With WC, we obtain for Heusler MnCo2Si in Fm-3m (on the lattice of MnCo2Ge) a net spin moment of 1.25 Bohr magnetons per atom. In experiments on unstrained MnCo2Si (Fm-3m), the saturation moment per atom is 1.225 μB.
Calculations on manganese monogermanide in P2_13 with DFT (r2SCAN) yield a net spin moment of 1.11 Bohr magnetons per atom. When it is measured, the saturation moment per atom is 0.95 μB (B20, in a saturating field, 5 K, approximate; field-induced technical saturation above about 13 T, helimagnet, magnetization curves).